DFT results

Q: What does MGGAC give for C15H10O2 (P-1) (at 1.5 GPa)?
A: The calculated smallest direct gap is 2.012 eV.

Task: estimate the HSEsol result for Rb2NaCoH6 (P-3m1).
Answer: calculated smallest direct gap 4.092 eV

In the lab, unstrained AlCuTe2 (I-42d) shows a band gap of 2.06 eV.
Task: estimate the B3LYP result for chalcopyrite AlCuTe<sub>2</sub> (-1.5% equibiaxial strain in (001)).
Answer: calculated smallest direct gap 2.589 eV

Task: estimate the HSE12 result for AsFO (#4) (+1% biaxial strain parallel to (010), zero out-of-plane strain).
Answer: calculated smallest direct gap 6.071 eV

Q: What does HSE06 give for O<sub>3</sub>ZnZr (#161)?
A: The calculated smallest direct gap is 5.541 eV.

Task: estimate the LDA result for Br<sub>4</sub>Cl<sub>2</sub>Pb<sub>3</sub> (#164) (using the Sn<sub>3</sub>Cl<sub>2</sub>Br<sub>4</sub> cell parameters).
Answer: calculated smallest direct gap 2.413 eV

Q: What does DD-r²SCANH give for PtS<sub>2</sub> (#166)?
A: The calculated smallest direct gap is 2.198 eV.

Q: What does HSE06 give for NiPdPb2O8 (Imm2) (remark: doubtful)?
A: The calculated smallest direct gap is 1.008 eV.

Q: What does HSE06 give for AlH<sub>6</sub>Lu (#166)?
A: The calculated smallest direct gap is 3.854 eV and the hole mass (harmonic mean over directions) is 0.439 m_e.

Q: What does HSE06 give for Cu2CdSnSeTe3 (Cm) (-2% uniaxial strain along [100])?
A: The calculated smallest direct gap is 0.573 eV.

Task: estimate the HSE06 result for PdS2Cl6 (P-1).
Answer: calculated smallest direct gap 2.874 eV

Task: estimate the B3PW91 result for Cl<sub>4</sub>GaHg (#2) (under 1 GPa).
Answer: calculated smallest direct gap 4.368 eV

Q: What does HSE06+D3 give for Sb<sub>2</sub>Se<sub>2</sub>Te (#166) (under uniaxial strain of +2% in the [11-20] direction, other dimensions fixed)?
A: The calculated smallest direct gap is 0.869 eV, the energy relative to the unstrained cell is 2.918 meV/atom and the uniaxial stress, positive in tension is 1.549 GPa.

Q: What does PBEsol give for AgAlGeO<sub>4</sub> (#82) (-1.2% equibiaxial strain in (001))?
A: The calculated smallest direct gap is 0.966 eV.

Measurements on CuBS2 (I-42d) find an optical gap of 3.61 eV (at an unstated temperature, by diffuse reflectance, on a powder).
Task: estimate the HSE06 result for CuBS2 (I-42d) (+0.8% biaxial strain in the (100) plane).
Answer: calculated smallest direct gap 2.827 eV, energy relative to the unstrained cell 0.947 meV/atom and mean in-plane stress, positive in tension 1.465 GPa

Task: estimate the HSE06 result for RbIF (I4/mmm).
Answer: calculated smallest direct gap 2.746 eV and hole mass (harmonic mean over directions) 1.221 m_e